Simulation summary

tetragonal BaMn2Sb2 (space group I4/mmm), (101)-oriented surface, 4.2 Å thick by GGA-PBEsol (remark: not the ground state) => net magnetic moment μ 1.45 μB per atom
hexagonal Ni2AsBi (space group P-6m2), (11-20)-oriented surface, 5.7 Å thick by r²SCAN => ⟨d_NN⟩ 2.414 Å, z_max − z_min of the slab's atomic positions 4.272 Å, shortest interatomic distance 2.321 Å
monoclinic scandium aluminate (space group C2/m), (001)-oriented surface, 17.3 Å thick by GGA-PBEsol => E_vac − E_VBM 6.48 eV
TaMoO4 (space group P21/c), (001) surface, 7.4 Å film by GGA-PBEsol (remark: doubtful: it includes the strain energy of another functional's geometry) => specific surface energy 1.54 J/m²
MnPS3 (space group C2/m), sheet, 2 layers by HSE (remark: not the ground state) => E_vac − E_VBM 6.24 eV
Ta (space group Im-3m), (110) surface, 11.6 Å film by GGA-PBEsol => theoretical bandgap energy 0.00 eV [experiment: bulk Ta (Im-3m): band gap = 0 eV (a metal, no gap)]
Mn5Si3-type Y5Si3, Bi on the Si site (Bi_Si), 16.7% Bi substitution by LDA => mean density of states in a window of roughly ±0.4 eV centred on E_F 0.706 states/eV per atom
orthorhombic ordered Al1.5Ga0.5AsN (space group Fmm2) by PET-OMat-S (machine-learned potential) => energy of mixing ΔE_mix (reference states: Ga2AsN and Al2AsN, both in space group P-4m2) -5.557 meV atom⁻¹